## ZnCoTeO6 (P-31c)
r2SCAN+U results
absolute value of the nuclear quadrupole coupling constant of oxygen: 8.12 MHz
highest O NQR frequency: 2.39 MHz

## Y6Ru5Pd (Immm), ruthenium-99 Mössbauer spectra
DFT (r2SCAN) results
average isomer shift relative to Ru metal: -0.19 mm/s

## Y2FeRuO7 (Imma)
r2SCAN+U results
heat of formation: -2.6 eV/atom

## C12H18Cl4N2OZn (P-1)
r2SCAN + spin-orbit coupling results
spin-orbit-induced spin splitting in the valence band: 0.00 meV
coefficient α of the SOC-induced valence-band spin splitting: 0.00 eV Å
conduction-electron spin splitting: 0.00 meV
k-linear conduction-band spin-splitting coefficient: 0.00 eV Å

## CeGdZn2As2O2 (P4mm)
r2SCAN shifted to the HSE06 gap results
n(E ⊥ c) at 589 nm: 3.15
nc(589 nm): 3.12

## ZnTa4Te4Se4 (F-43m)
r2SCAN + spin-orbit coupling results
spin-orbit-induced spin splitting in the valence band: 5 meV
conduction-electron spin splitting: 27 meV
k-linear conduction-band spin-splitting coefficient: 0.28 eV Å

## AgTe5 (Cmcm)
r2SCAN+rVV10 results
mean Bader basin volume V_Bader of Ag: 20.4 Å^3
mean Bader basin volume V_Bader of Te: 31.2 Å^3

## ScZr4Se8 (R-3m)
DFT (r2SCAN) results
450 nm reflectance: 26 %
550 nm reflectance: 41 %
633 nm reflectance: 31 %
650 nm reflectance: 30 %

## MoCrRhIr (Pmmm)
DFT (r2SCAN) results
mean Cr spin magnetic moment including the spin polarization it induces: 1.58 Bohr magnetons

## BaAlSbSe4 (P21/m)
r2SCAN+rVV10 results
electron effective mass along the b axis: 0.44 m0
electron effective mass along an axis tilted 13 degrees from [101]: 1.1 m0
electron effective mass along an axis tilted 2 degrees from [10−1]: 3.5 m0

## Ca2InAl (Amm2)
DFT (r2SCAN) results
Ca-3d N(EF) per eV per Ca atom: 0.32
In-5s N(EF) per eV per In atom: 0.027
In-5p N(EF) per eV per In atom: 0.39
Al-3p N(EF) per eV per Al atom: 0.44

## C2H10Cr2N2O7 (C2/c)
r2SCAN+U+rVV10 results
cell volume per atom: 9 Å^3/atom
experiment: volume 9.43 Å³/atom (293 K, diffraction)

## Ag6NbCl12 (R-3)
r2SCAN+rVV10 results
Ag-4d N(EF) per eV per Ag atom: 0.66
Nb-4d N(EF) per eV per Nb atom: 0.20
Cl-3p N(EF) per eV per Cl atom: 0.36

## Sr2Ca3Sb4 (P21/c)
r2SCAN+rVV10 results
E_above_hull: 0.0 meV per atom
cohesive energy Ec: 3.65 eV/atom
density: 4.54 g cm⁻³
ΔEf with SOC: -1.235 eV/atom

## Ba3Pt2Sb3 (Cmcm)
r2SCAN+rVV10 results
n(Sb 5p) per atom summed over filled states: 4.1
barycentre of the filled part of the Sb 5p band referenced to the Fermi energy: -2.45 eV

## Ra2FePaO6 (Fm-3m)
r2SCAN+U results
mean Bader basin volume V_Bader of Ra: 25.0 Å^3
mean Bader basin volume V_Bader of Fe: 7.9 Å^3
mean Bader basin volume V_Bader of Pa: 15.0 Å^3
mean Bader basin volume V_Bader of O: 13.6 Å^3

## Hf2Pt2InSb (I-42d)
r2SCAN shifted to the HSE06 gap results
calculated absorption onset relative to the band gap: 0.40 eV
optical absorption edge at 10 μm⁻¹ (direct transitions only): 2.09 eV
absorption coefficient at 589 nm from direct transitions: 11 per μm
ideal solar conversion efficiency of a 0.5 micron thick PV cell without phonon-assisted absorption: 20.9 %

## NbPd2Pt5 (I4/mmm)
DFT (r2SCAN) results
heat of formation: -0.4 eV/atom

## Rb2OsF6 (I4/mmm)
r2SCAN shifted to the HSE06 gap results
long-wavelength limit of the optical refractive index n∞: 1.52
ion-clamped dielectric constant: 2.31
589 nm refractive index: 1.53
long-wavelength Δn: 0.014
optical anisotropy Δn (589 nm): 0.016
optical absorption edge at 1 μm⁻¹ (direct transitions only): 3.77 eV

## Y2Ir3Zn (R-3m)
DFT (r2SCAN) results
remark: metallic, and in good metals electrons carry most of the heat
electronic contribution to the thermal conductivity at room temperature (Wiedemann–Franz law): 13 W/(m·K)
bulk modulus divided by modulus of rigidity: 2.75
longitudinal elastic wave velocity (vl): 4.48 km s⁻¹
transverse elastic wave velocity vt: 2.22 km s⁻¹
average sound speed v_avg: 2.49 km s⁻¹
Debye temperature: 284 K
lower limit of lattice thermal conductivity: 0.73 W/(m·K)

## TiNbCo (Cmcm)
DFT (r2SCAN) results
Ti-3d N(EF) per eV per Ti atom: 0.42
Nb-4d N(EF) per eV per Nb atom: 0.47
Co-3d N(EF) per eV per Co atom: 0.20

## Hg2SeO2F2 (P2/c)
hybrid DFT (HSE06) results
calculated smallest valence-to-conduction band separation at the same k-point: 4.36 eV
calculated band gap in the presence of spin-orbit coupling: 4.36 eV
calculated direct band gap with SOC: 4.38 eV

## K3Er(SO4)3 (Pc)
DFT (r2SCAN) results
n(O 2p) per atom summed over filled states: 4.9
occupied O 2p band centre relative to the VBM: -2.68 eV

## YAg2Al3 (P6/mmm)
DFT (r2SCAN) results
Ag–Al nearest-neighbor distance: 2.68 Å
Y–Ag nearest-neighbor distance: 3.15 Å

## La2PtCu3Ge4 (P-4m2)
DFT (r2SCAN) results
heat of formation: -0.7 eV/atom

## Cu2SbSe4 (P-42m)
DFT (r2SCAN) results
absolute value of the nuclear quadrupole coupling constant of antimony: 18.5 MHz
highest Sb NQR frequency: 5.55 MHz
Vzz(Se): 39.2 ×10²¹ V/m²
Se quadrupolar asymmetry parameter ηQ: 0.25

## Sc5ZrCu4 (P4/mmm)
DFT (r2SCAN) results
ħω_p: 3.51 eV
√⟨v_F²⟩: 3.37 ×10⁵ m/s
product of electrical resistivity ρ and carrier mean free path λ: 14.8 ×10⁻¹⁶ Ω m²
plasma frequency along the direction where it is lowest: 2.32 eV
maximum plasma frequency: 3.98 eV
resistivity–mean free path product along the best axis: 12.0 ×10⁻¹⁶ Ω m²

## Ca3GaN3 (R3m)
DFT (r2SCAN) results
electron effective mass in the ab plane: 0.29 m0
electron m* (∥ c): 0.35 m0

## LaMgPt2 (R-3m)
DFT (r2SCAN) results
average Bader charge of La: 1.64 e
average Bader charge of Mg: 1.56 e
average Bader charge of Pt: -1.60 e

## NbCoIrZn (F-43m)
DFT (r2SCAN) results
shear modulus: 76.2 GPa
Young's modulus (Y): 205 GPa
Poisson's ratio ν: 0.34
density: 12 g cm⁻³
bulk modulus under hydrostatic loading: 218 GPa
universal elastic anisotropy index: 1.6

## Sc5Pd4Sn (P4/mmm)
DFT (r2SCAN) results
density of states at the Fermi level: 0.64 per eV per atom

## AcIClF (R3m)
DFT (r2SCAN) results
band gap Eg neglecting spin-orbit coupling (r2SCAN): 4.16 eV